compound & symmetry & case & method & remark & result & experimental value \\
\hline
SnGeN₂ & R3̄m, #166 & - & PET-OMat-S (machine-learned potential) & without LO-TO splitting & top optical phonon 502 cm⁻¹ & - \\
Zr₅AlSiC₃ & R3m, #160 & - & DFT (PBEsol) & - & volume 16 Å³ per atom & - \\
TiVSi₄ & Amm2, #38 & - & PET-OMat-S (machine-learned potential) & - & energy of formation -0.4 eV per atom & - \\
SbAlP2 & Cm & - & r2SCAN+rVV10 & - & mean electron mass 0.23 electron masses & - \\
Li₂BiNbO₆ & P4/m, #83 & - & DFT (PBE) & doubtful & density of states within about 0.2 eV of the Fermi level 0.037 states/eV per atom & - \\
cubic aluminium arsenide & - & +1.5% biaxial strain in the (001) plane & DFT (PBE) & - & volume 24 Å³ per atom & unstrained AlAs (F-43m): volume 22.67 Å³/atom (diffraction) \\
niobium monophosphide & I4₁md, #109 & -3% biaxial strain in the (001) plane, other dimensions held & r2SCAN meta-GGA & - & energy relative to the unstrained cell 48.88 meV/atom; mean in-plane stress, positive in tension -17.06 GPa & - \\
Pb3Se2Te & Immm & -0.8% uniaxial strain along [010] & DFT-LDA & - & hole mass (harmonic mean over directions) 0.116 m_e & - \\
SnSiO₄ & Pnc2, #30 & +1.12% shear strain between [001] and [010] & PBE0 & - & calculated smallest direct gap 4.658 eV & - \\
magnesia & Fm3̄m, #225 & +1.2% biaxial strain in the (001) plane & PBE0@PBE & - & calculated smallest direct gap 6.729 eV & unstrained MgO (Fm-3m): band gap 7.8 eV (direct) \\
Hg₈Se₂Te₃S₃ & Pm, #6 & - & DFT (PBE) & - & volume 32 Å³ per atom & - \\
In₄PbI₆ & Pbam, #55 & - & MACE-MPA-0 (machine-learned potential) & - & energy of formation -0.7 eV per atom & - \\
zinc blende SiSn & - & - & DFT-LDA & - & calculated band gap 0.6 eV & - \\
LuYAl₂O₆ & Imm2, #44 & - & r2SCAN meta-GGA & - & calculated band gap 5.1 eV & - \\
ZnCdSn₂O₆ & R3, #146 & +2.4% uniaxial strain along [0001] & DFT (PBE) & - & energy relative to the unstrained cell 2.464 meV/atom; uniaxial stress, positive in tension 2.990 GPa & - \\
Al₅AsSb₄ & Imm2, #44 & - & DFT (PBE) & - & mean electron mass 0.11 electron masses & - \\
BaCaFe2O6 & P4/mmm & spins ferromagnetic & DFT (PBEsol) & - & largest spin moment on one atom 2.757 μB & - \\
Zr₂SSe₃ & P3̄m1, #164 & P-3m1 order with 25% unlike pairs & GFN1-xTB (tight binding) & doubtful: it relaxed to a cell whose proportions differ from the given one's by over 8% & calculated band gap 0.1 eV & - \\
K₂NaBiF₆ & P4/mmm, #123 & at 6 GPa & DFT (PBEsol) & - & volume 17 Å³ per atom & - \\
Cs2MgH2F2 & I4/mmm & - & DFT (PBEsol) & - & calculated band gap 3.6 eV & - \\
wurtzite gallium(III) antimonide & - & - & DFT (PBEsol) & - & volume 29 Å³ per atom & - \\
LuPtNiSi2 & I4mm & - & MACE-MPA-0 (machine-learned potential) & - & energy of formation -0.8 eV per atom & - \\
TiMoTe4 & P-6m2 & +2% uniaxial strain along [1-100], other dimensions held & DFT-LDA & - & density of states within about 0.2 eV of the Fermi level 0.332 states/eV per atom & - \\
KLiH₂O₂ & C2, #5 & - & HSE06 hybrid DFT & - & calculated band gap 5.0 eV & - \\
dirubidium trisulfide & Cmc2₁, #36 & -1% biaxial strain in the (100) plane & DFT (PBE) & - & lattice constant a 7.618 Å; lattice constant b 10.59 Å; lattice constant c 7.860 Å; density 2.798 g/cm³; mean distance to the nearest neighbour 2.588 Å; shortest distance from Rb to its first shell of neighbours 3.267 Å & Rb2S3 (Cmc21): a = 7.513, b = 10.375, c = 7.769 Å (diffraction, on the paper's own axes); unstrained Rb2S3 (Cmc21): density 2.68 g/cm³ \\
lead zirconium oxide & Amm2, #38 & - & DFT (PBE) & - & longest distance from Pb to its first shell of neighbours 2.665 Å & - \\
MgCu₂ & I4/mmm, #139 & - & vdW-DF-C09 & - & volume 14 Å³ per atom & MgCu2 (Fd-3m): volume 14.42 Å³/atom (diffraction) \\
Y3Sc3FeSb2 & Amm2 & +2% uniaxial strain along [010] & LAK & - & calculated band gap 0.0 eV & - \\
molybdenum(IV) sulfide & - & freestanding sheet, +0.75% uniaxial strain along a shortest lattice vector & DFT (PBEsol) & - & calculated smallest direct gap 1.761 eV & - \\
Pt₃Ga₂Sb₂ & C2/m, #12 & - & PET-OMat-S (machine-learned potential) & - & volume 20 Å³ per atom & - \\
Ca₃In₂ & P4/mbm, #127 & - & DFT (PBE) & doubtful & density of states within about 0.2 eV of the Fermi level 0.694 states/eV per atom & - \\
lanthanum yttriate & R3̄c, #167 & - & MS2 & - & energy of formation -3.6 eV per atom & - \\